First-principles data

K2SnI6 (I4/m) by hybrid DFT (HSE06) -> calculated band gap Eg 1.38 eV
CuCoSc2O5 (P3m1) by r²SCAN+U+rVV10 -> calculated band gap Eg 0.46 eV
Fe2Rh2H (Cmce) by DFT (r2SCAN) -> calculated band gap Eg 0.00 eV
CoPd2TlH (P4/mmm, #123), NSP calculation by DFT (r2SCAN) -> calculated band gap Eg 0.00 eV
CsBiO (P-3m1, #164) by HSE06 with spin-orbit coupling -> calculated band gap Eg 0.43 eV
LaP2O6F (P-1, #2) by r²SCAN+rVV10 -> calculated band gap Eg 5.34 eV
MoS4 (Cmmm, #65) by rev-vdW-DF2 -> calculated band gap Eg 0.00 eV; vs measured: MoS4 (amorphous): optical gap = 1.55 eV (film, S/Mo ratio approximately 4, pulsed laser deposited, Tauc plot)
YCoMnO5 (P-1) by r²SCAN+U -> calculated band gap Eg 2.14 eV
FeGa3O6 (P-6m2, #187) by PBE0 -> calculated band gap Eg 3.91 eV; vs measured: Ga1.5Fe0.5O3 (alloy, C2/m): band gap = 2.78 eV (film, doped, optical transmission)
Ca3Ag4Si3 (Pmc21, #26) by DFT (r2SCAN) -> calculated band gap Eg 0.00 eV
Ca2SiO4 (Pbam, #55) by DD-r²SCANH -> calculated band gap Eg 6.54 eV
BeAl2Sn2N4 (R-3m) by r²SCAN+rVV10 -> calculated band gap Eg 0.49 eV
MnTaTe2 (P3m1) by r²SCAN+rVV10 -> calculated band gap Eg 0.00 eV
Zn2HfGeW2O12 (Pnc2) by r²SCANh -> calculated band gap Eg 4.42 eV
TlFeTe2 (C2/m) by hybrid DFT (HSE06) -> calculated band gap Eg 0.86 eV; vs measured: TlFeTe2 (phase not stated): band gap = 0.42 eV (electrical conductivity vs temperature)
Pt2Au2IrO5 (Pmn21, #31) by DFT (r2SCAN) -> calculated band gap Eg 0.00 eV
Zn4Sn5Bi6Te (F-43m, #216) by r²SCAN+rVV10 -> calculated band gap Eg 0.00 eV
CoBe2Si (Fm-3m, #225) by DFT (r2SCAN) -> calculated band gap Eg 0.00 eV
MoSiO5 (I4mm, #107) by r²SCAN+rVV10 -> calculated band gap Eg 1.24 eV
Y2Zr5O10N2 (P-1) by hybrid DFT (HSE06) -> calculated band gap Eg 4.26 eV
NbO(PO4) (P-4m2, #115) by DD-RSH-CAM with spin-orbit coupling -> calculated band gap Eg 5.91 eV
Cu20Fe2O13 (C2, #5) by r²SCAN+U -> calculated band gap Eg 0.87 eV
SrMo6Se6 (P-1, #2) by hybrid DFT (HSE06) -> calculated band gap Eg 0.29 eV
As2O5 (Pnna, #52) by hybrid DFT (HSE06) -> calculated band gap Eg 3.82 eV
Hg2CdF6 (Cmce, #64) by hybrid DFT (HSE06) -> calculated band gap Eg 3.37 eV
Ba4Sm4Zn4Mn2Fe2O21 (P-4m2) by r²SCANh (remark: 4f levels left out) -> calculated band gap Eg 1.65 eV
Ta4Mn (R-3m, #166) by DFT (r2SCAN) -> calculated band gap Eg 0.00 eV
CdFe2OTe3 (Pmc21) by hybrid DFT (HSE06) -> calculated band gap Eg 0.81 eV
Sr2Zn2TiN4 (P-1, #2) by DFT (r2SCAN) -> calculated band gap Eg 2.01 eV
Al2O3 (P2/m, #10) by hybrid DFT (HSE06) -> calculated band gap Eg 6.23 eV; vs measured: Al2O3 (phase not stated): band gap = 8.8 eV (direct)
ScFeAl (Imma, #74) by DFT (PBEsol) -> calculated band gap Eg 0.00 eV
Mn2Ni3Si3 (Cmcm, #63), NSP calculation by DFT (r2SCAN) -> calculated band gap Eg 0.00 eV